DFT results

rhombohedral ordered AlAs0.5Sb0.5(11-20) surface (R3m, No. 160), film thickness 8.5 Å; DFT (PBEsol); calculated smallest direct gap 1.280 eV
rutile hafnium dioxide; r2SCAN meta-GGA; calculated smallest direct gap 4.512 eV [experimental value: HfO2 (phase not stated): smallest direct gap 5.9 eV]
monoclinic ordered MoS1.5Se0.5 (P21/m, No. 11), two-dimensional crystal, layer count 2; DFT-LDA; calculated smallest direct gap 1.570 eV
α-germanium monoselenide (Pnma, No. 62), two-dimensional crystal, layer count 2; DFT (PBEsol); calculated smallest direct gap 0.968 eV [experimental value: GeSe (Pnma): smallest direct gap 1.52 eV (nanostructure, 4 layers, diffuse reflectance)]
alpha-lithium gallium oxide(11-20) surface (R-3m, No. 166), film thickness 8.7 Å; DFT (PBEsol); calculated smallest direct gap 2.682 eV [experimental value: bulk LiGaO2 (Pna21): band gap 5.6 eV (powder, optical band gap)]
4H-carborundum (P63mc, No. 186); PBE0@PBE; calculated smallest direct gap 5.076 eV [experimental value: SiC (cubic, F-43m): smallest direct gap 6.0 eV (300 K)]
monoclinic CsRbGa2S4(100) surface (C2, No. 5), film thickness 17.7 Å; HSE06@PBE; calculated smallest direct gap 3.610 eV
trigonal ordered CdS0.5Se0.5(11-20) surface (P3m1, No. 156), film thickness 6.3 Å; HSE06@PBE; calculated smallest direct gap 2.740 eV
Hf2S3O (P21); DFT (PBE); calculated smallest direct gap 1.659 eV
Ge2SSe (P21/m); HSE06@PBE; calculated smallest direct gap 1.681 eV [experimental value: Ge2SSe (alloy, Pnma): smallest direct gap 1.38 eV (polarised absorption and photoreflectance)]
rhombohedral scandium(III) oxide (R-3c, No. 167); DFT-LDA; calculated smallest direct gap 4.201 eV [experimental value: Sc2O3 (Ia-3): band gap 6.0 eV (approximate)]
rock-salt SrSe (Fm-3m), (110) surface, 11.0 Å film; PBE0@PBE; calculated smallest direct gap 3.255 eV [experimental value: bulk SrSe (Fm-3m): smallest direct gap 4.47 eV (single crystal, optical spectra)]